When fluorite-type BaF2 is calculated with r2SCAN, the V/N is 20.0 Å^3/atom. In experiments on it, the volume is 19.86 Å³/atom (diffraction).
When InAlAsSb (R3m) is calculated with SevenNet-0 (machine-learned potential), the V/N is 29.9 Å^3/atom.
We ran PBE+D3(BJ) on MoTiS4 (P-3m1) ((0001) biaxial strain, ε = +1.5%) and found that its V/N is 18.2 Å^3/atom.
When hexagonal Gd2O3 (P-3m1) is calculated with r2SCAN, the V/N is 14.2 Å^3/atom. In experiments on Gd2O3 (Ia-3), the volume is 15.70 Å³/atom (diffraction).